Calculated properties

Within DFT-HSE06, Bi2ThO4F2 (Cmcm, #63) is found to have a theoretical E_g (direct) of 4.20 eV, a density ρ of 9.17 g/cm³ and an energy above the convex hull of competing phases of 37 meV per atom.
Measurements on HfO2 (phase not stated) find a smallest direct gap of 5.9 eV. HfO2 (hafnia) (Pbcn, #60) was studied in DFT-HSE06, where its theoretical E_g (direct) equals 6.47 eV.
hexagonal potassium hexafluoromanganate was studied in r2SCAN+U, where its theoretical E_g (direct) equals 4.08 eV.
Experiment gives GeS (Pnma) a smallest direct gap of 1.59 eV (single crystal, 295 K, photoreflectance). Experiment gives GeS (amorphous) a density of 3.31 g/cm³. Experiment gives GeS (orthorhombic) a band gap of 1.6 eV (indirect). rock-salt GeS (Fm-3m) was studied in r2SCANh, where its theoretical E_g (direct) equals 0.08 eV, its theoretical band gap with SOC equals 0.05 eV, its density ρ equals 4.42 g/cm³ and its energy above the convex hull of competing phases equals 207 meV per atom.
HgCd2SeS2 (Imm2, #44) was studied in DFT-HSE06, where its theoretical E_g (direct) equals 1.21 eV.
KHg2NbMo2Te3Se3 (P31m, #157) was studied in DFT-HSE06, where its theoretical E_g (direct) equals 1.02 eV.
Gd2Te2O7 (Fd-3m, #227) was studied in DFT-HSE06, where its theoretical E_g (direct) equals 2.29 eV and its theoretical band gap with SOC equals 2.03 eV.
Within DFT-HSE06, Pt2Ga2O7 (P2/m) is found to have a theoretical E_g (direct) of 2.48 eV.
SnGe2Te3 (Cm, #8) was studied in DFT-HSE06, where its theoretical E_g (direct) equals 0.67 eV.
RaIn4S7 (Pc, #7) was studied in DFT-HSE06, where its theoretical E_g (direct) equals 2.68 eV.
SrMg2P2 (P-3m1, #164) was studied in DFT-HSE06, where its theoretical E_g (direct) equals 2.99 eV, its density ρ equals 2.85 g/cm³ and its energy above the convex hull of competing phases equals -123 meV per atom.
HfI2 (P63/mmc, #194) was studied in DFT-HSE06, where its theoretical E_g (direct) equals 1.68 eV.
Within r2SCANh, YTiTaO6 (yttrium titanium tantalate) (P2/m, #10) is found to have a theoretical E_g (direct) of 4.66 eV, a theoretical band gap with SOC of 4.65 eV, a density ρ of 6.17 g/cm³ and an energy above the convex hull of competing phases of 36 meV per atom.
Experimentally, As2Se2S (amorphous) has an optical gap of 1.94 eV. Within DFT-HSE06, As2Se2S (P21, #4) is found to have a theoretical E_g (direct) of 1.84 eV and a theoretical band gap with SOC of 1.82 eV.
Al2SnS4 (I4, #79) was studied in DFT-r2SCAN, where its theoretical E_g (direct) equals 2.40 eV and its theoretical band gap with SOC equals 2.36 eV.
In experiments on ScNbO4 (monoclinic wolframite-type, P2/c), the band gap is 4.8 eV (powder, UV-vis diffuse reflectance). Within DFT-HSE06, ScNbO4 (scandium niobate) (I41, #80) is found to have a theoretical E_g (direct) of 3.93 eV, a density ρ of 4.71 g/cm³ and an energy above the convex hull of competing phases of 34 meV per atom.